With r2SCAN, we obtain for a (11-20)-oriented rhombohedral potassium bismuth sulfide surface (R-3m, No. 166) (6.2 Å film) a computed smallest direct gap of 0.993 eV. In the lab, bulk KBiS2 (alloy, Fm-3m) shows a band gap of 1.23 eV (diffuse reflectance). With r2SCAN, we obtain for the (100) surface of D022-TiGa3 (I4/mmm) (3.7 Å film) a work function of 4.2 eV. Calculations on tetragonal Cs2Na2PBr (P4mm, No. 99) with PET-OMat-S (machine-learned potential) yield an energy of formation of -0.8 eV/atom. With WC, we obtain for a (110)-oriented tetragonal TiTaRu2 surface (P4/mmm, No. 123) (6.5 Å film) a work function of 4.4 eV.